DFT results

Task: estimate the r²SCAN result for Li2BiSbS4 (space group Pmma) (at 0.5 GPa).
Answer: unit-cell parameter a 5.541 angstrom, unit-cell edge length b 5.342 angstrom, c 11.11 angstrom, D_calc 4.775 g/cm^3, average nearest-neighbour interatomic distance 2.671 angstrom and minimum first-shell distance around S 2.671 angstrom

Task: estimate the r²SCAN result for Zr2TaNbSi4 (space group P2/m) (+2% biaxial strain in the (100) plane).
Answer: unit-cell parameter a 6.306 angstrom, unit-cell edge length b 3.784 angstrom, c 6.587 angstrom, D_calc 6.404 g/cm^3, average nearest-neighbour interatomic distance 2.617 angstrom and minimum first-shell distance around Si 2.590 angstrom

Task: estimate the r²SCAN result for La2TiRuO6 (space group P4/mmm) (at 2 GPa).
Answer: unit-cell parameter a 3.964 angstrom, c 7.759 angstrom, D_calc 7.121 g/cm^3, average nearest-neighbour interatomic distance 2.095 angstrom, minimum first-shell distance around Ti 1.883 angstrom and largest Ti–ligand distance in the first coordination shell 1.982 angstrom

Q: What does PBE give for Pt2NiGe2 (space group Amm2) (at 7.5 GPa)?
A: The unit-cell parameter a is 7.518 angstrom, the unit-cell edge length b is 3.357 angstrom, the c is 11.79 angstrom, the D_calc is 13.26 g/cm^3, the average nearest-neighbour interatomic distance is 2.466 angstrom and the minimum first-shell distance around Ge is 2.422 angstrom.

Q: What does PBE give for Ir2GaSb (space group P-6m2)?
A: The unit-cell parameter a is 3.899 angstrom, the c is 5.557 angstrom, the D_calc is 13.07 g/cm^3 and the average nearest-neighbour interatomic distance is 2.631 angstrom.

Q: What does PBEsol give for Cu2InAlO4 (space group P-3m1)?
A: The unit-cell parameter a is 3.064 angstrom, the c is 11.52 angstrom, the D_calc is 5.903 g/cm^3, the average nearest-neighbour interatomic distance is 1.892 angstrom, the minimum first-shell distance around Cu is 1.834 angstrom and the largest Cu–ligand distance in the first coordination shell is 1.842 angstrom.

Q: What does PBEsol give for TiWO5 (space group Pmn2_1)?
A: The unit-cell parameter a is 3.774 angstrom, the unit-cell edge length b is 3.855 angstrom, the c is 12.51 angstrom, the D_calc is 5.685 g/cm^3, the average nearest-neighbour interatomic distance is 1.802 angstrom and the minimum first-shell distance around W is 1.760 angstrom.

Task: estimate the PBEsol result for Ni6AuHg (space group P-6m2) (+2.25% biaxial strain in the (11-20) plane).
Answer: unit-cell parameter a 5.262 angstrom, c 4.310 angstrom, D_calc 12.31 g/cm^3, average nearest-neighbour interatomic distance 2.488 angstrom, minimum first-shell distance around Ni 2.435 angstrom and largest Ni–ligand distance in the first coordination shell 2.825 angstrom

Q: What does LDA give for Ca4SiIBr3 (space group P-43m)?
A: The unit-cell parameter a is 6.799 angstrom, the D_calc is 2.932 g/cm^3 and the average nearest-neighbour interatomic distance is 2.904 angstrom.

Q: What does r²SCAN give for LaLuAl2O6 (space group R32) (-2.4% biaxial strain in the (0001) plane)?
A: The unit-cell parameter a is 5.176 angstrom, the c is 13.02 angstrom, the D_calc is 7.652 g/cm^3, the average nearest-neighbour interatomic distance is 1.953 angstrom, the minimum first-shell distance around O is 1.859 angstrom and the largest O–ligand distance in the first coordination shell is 1.884 angstrom.

Q: What does PBEsol give for hexagonal Rb3Sb (space group P63/mmc) (+1.2% biaxial strain in the (0001) plane)?
A: The unit-cell parameter a is 6.364 angstrom, the c is 11.09 angstrom, the D_calc is 3.229 g/cm^3, the average nearest-neighbour interatomic distance is 3.675 angstrom, the minimum first-shell distance around Sb is 3.674 angstrom and the largest Sb–ligand distance in the first coordination shell is 4.123 angstrom.
Measurements on unstrained Rb3Sb (Na3As type, P63/mmc) find a = 6.29, c = 11.17 Å. Measurements on unstrained Rb3Sb (cubic) find a density of 3.64 g/cm³ (X-ray density).

Q: What does PBEsol give for RuSbS (space group P21/c) (+0.75% uniaxial strain along [010])?
A: The unit-cell parameter a is 6.164 angstrom, the unit-cell edge length b is 6.154 angstrom, the c is 6.172 angstrom, the D_calc is 7.782 g/cm^3, the average nearest-neighbour interatomic distance is 2.405 angstrom and the minimum first-shell distance around Ru is 2.311 angstrom.
Experiment gives unstrained RuSbS (arsenopyrite type, P21/c) a density of 7.76 g/cm³ (298 K, X-ray density).

Q: What does PBEsol give for CuBS2 (space group I-42d) (+2.4% biaxial strain in the (001) plane)?
A: The unit-cell parameter a is 5.065 angstrom, the c is 8.772 angstrom, the D_calc is 4.088 g/cm^3, the average nearest-neighbour interatomic distance is 2.029 angstrom, the minimum first-shell distance around S is 1.947 angstrom and the largest S–ligand distance in the first coordination shell is 1.947 angstrom.
When unstrained CuBS2 (I-42d) is measured, a = 5.044, c = 8.947 Å (powder X-ray diffraction).

Task: estimate the r²SCAN result for Na5AgTe3 (space group P-62m).
Answer: unit-cell parameter a 8.665 angstrom, c 4.561 angstrom, D_calc 3.391 g/cm^3 and average nearest-neighbour interatomic distance 2.938 angstrom

Task: estimate the PBEsol result for OsSnO (space group Pmn21) (-1.2% biaxial strain in the (001) plane).
Answer: unit-cell parameter a 2.860 angstrom, unit-cell edge length b 5.075 angstrom, c 6.515 angstrom, D_calc 11.41 g/cm^3, average nearest-neighbour interatomic distance 2.097 angstrom and minimum first-shell distance around O 2.040 angstrom

Task: estimate the PBEsol result for YNi4B (space group P6/mmm) (+1.5% uniaxial strain along [11-20]).
Answer: unit-cell parameter a 4.919 angstrom, c 6.841 angstrom, D_calc 7.677 g/cm^3, average nearest-neighbour interatomic distance 2.222 angstrom, minimum first-shell distance around Y 2.819 angstrom and largest Y–ligand distance in the first coordination shell 3.420 angstrom

Q: What does r²SCAN give for In4P2NSb (space group R3m) (+0.5% biaxial strain in the (0001) plane)?
A: The unit-cell parameter a is 4.132 angstrom, the c is 41.06 angstrom, the D_calc is 5.392 g/cm^3, the average nearest-neighbour interatomic distance is 2.447 angstrom, the minimum first-shell distance around P is 2.509 angstrom and the largest P–ligand distance in the first coordination shell is 2.583 angstrom.

Q: What does PBE give for Sn2Si3C5 (space group P3m1)?
A: The unit-cell parameter a is 3.298 angstrom, the c is 13.59 angstrom, the D_calc is 4.952 g/cm^3 and the average nearest-neighbour interatomic distance is 1.963 angstrom.

Task: estimate the PBEsol result for CoNi3Cu2Sn2 (space group Pm) (+1.6% biaxial strain in the (010) plane).
Answer: unit-cell parameter a 4.681 angstrom, unit-cell edge length b 4.164 angstrom, c 5.332 angstrom, D_calc 9.580 g/cm^3, average nearest-neighbour interatomic distance 2.559 angstrom and minimum first-shell distance around Sn 2.613 angstrom

Task: estimate the PBEsol result for Ge2BiSb3Te8 (space group Cm) (+1.5% uniaxial strain along [010]).
Answer: unit-cell parameter a 26.14 angstrom, unit-cell edge length b 4.314 angstrom, c 7.354 angstrom, D_calc 6.996 g/cm^3, average nearest-neighbour interatomic distance 2.966 angstrom and minimum first-shell distance around Sb 3.006 angstrom

Q: What does PBE+D3(BJ) give for NbMoS3Se (space group P3m1)?
A: The unit-cell parameter a is 3.258 angstrom, the c is 12.07 angstrom, the D_calc is 5.446 g/cm^3, the average nearest-neighbour interatomic distance is 2.453 angstrom, the minimum first-shell distance around Se is 2.534 angstrom and the largest Se–ligand distance in the first coordination shell is 2.534 angstrom.

Q: What does PBEsol give for TiNiAl2 (space group Pmn21)?
A: The unit-cell parameter a is 4.156 angstrom, the unit-cell edge length b is 5.039 angstrom, the c is 5.330 angstrom, the D_calc is 4.776 g/cm^3 and the average nearest-neighbour interatomic distance is 2.589 angstrom.

Q: What does PBEsol give for Al8P7As (space group Cm) (+2% biaxial strain in the (010) plane)?
A: The unit-cell parameter a is 13.61 angstrom, the unit-cell edge length b is 3.829 angstrom, the c is 13.68 angstrom, the D_calc is 2.399 g/cm^3, the average nearest-neighbour interatomic distance is 2.338 angstrom and the minimum first-shell distance around Al is 2.396 angstrom.

Task: estimate the PBE result for Ga6AlSb7 (space group R3m) (+1.6% uniaxial strain along [0001]).
Answer: unit-cell parameter a 4.386 angstrom, c 76.51 angstrom, D_calc 5.071 g/cm^3, average nearest-neighbour interatomic distance 2.696 angstrom, minimum first-shell distance around Sb 2.695 angstrom and largest Sb–ligand distance in the first coordination shell 2.726 angstrom